BeCd2ZnS4 (space group R3m) by optB86b-vdW -> electron band mass 0.18 m0
Mg4Sb2O (space group I4/mmm), same cell size and shape as Mg4Bi2O by DFT-PBEsol (remark: without LO-TO splitting) -> maximum zone-center phonon frequency (no LO-TO splitting) 340 cm-1
CsNa2SbO4 (space group I-42m) by r2SCAN+D3(BJ) -> lowest Γ-point phonon frequency excluding acoustic modes (imaginary reported as negative) 87.58 cm-1, average ε∞ 2.826, static refractive index n(0) averaged over directions 1.681, Δn (ne − no) 0.014
hexagonal WSi2 (space group P6222), +1% biaxial strain in the (10-10) plane by DFT-r2SCAN (remark: without LO-TO splitting) -> maximum zone-center phonon frequency (no LO-TO splitting) 413 cm-1 [experimental value: WSi2 (I4/mmm): highest zone-centre phonon 450 cm⁻¹ (film, Raman scattering)]
BaSrBiSbO6 (space group Cm) by DFT-PBEsol -> V/N 15.1 Å3/atom
LaInS2 (space group R-3m) by DFT-r2SCAN -> lowest Γ-point phonon frequency excluding acoustic modes (imaginary reported as negative) 37.03 cm-1
RuAl2 (space group Fddd), biaxial ε∥ = -0.5%, (100) plane by rev-vdW-DF2 -> lowest Γ-point phonon frequency excluding acoustic modes (imaginary reported as negative) 125.9 cm-1
SrAg2SiS3Se (space group P1), same cell size and shape as BaAg2SiS3Se by DFT-HSE06 (remark: doubtful) -> computed electronic band gap 1.74 eV
TiAl (space group Cmcm) by DFT-HSE06 -> density of electronic states g(E) within roughly 0.4 eV on either side of the Fermi level 0.546 states/eV per atom, frequency of the highest optical mode at Γ in the computed cell 440.8 cm-1
Cu2In4SbPTe4 (space group C222) by PET-MAD-S 1.6 (machine-learned potential) -> V/N 30.2 Å3/atom
Ag2ZnSiTe4 (space group I-42m) by DFT-PBEsol -> C44 23.11 GPa, frequency of the highest optical mode at Γ in the computed cell 338.6 cm-1, Hill-averaged Poisson ratio 0.351, longitudinal sound speed in the polycrystalline material 3.516 km s⁻¹, S-wave velocity of the polycrystalline material 1.683 km s⁻¹, ΘD (elastic) 183.3 K
Rb2Li2PbO4 (space group C2/m) by DFT-PBEsol -> V/N 14.3 Å3/atom
MgZn2In2Se6 (space group P1), biaxial ε∥ = +1%, (100) plane by DFT-r2SCAN -> strain energy 1.154 meV atom⁻¹, average of the two in-plane principal stresses (tension taken as positive) 0.693 GPa
Zn8SeTe7 (space group P3m1), biaxial ε∥ = -1%, (10-10) plane by Stillinger-Weber (force field) -> strain energy 1.558 meV atom⁻¹, average of the two in-plane principal stresses (tension taken as positive) -0.915 GPa
CdGeTeO6 (space group P312) by DFT (LDA) -> electron band mass 0.26 m0
Pb5SnS6 (space group P-3m1) by DD-r2SCANH -> computed smallest direct gap 0.681 eV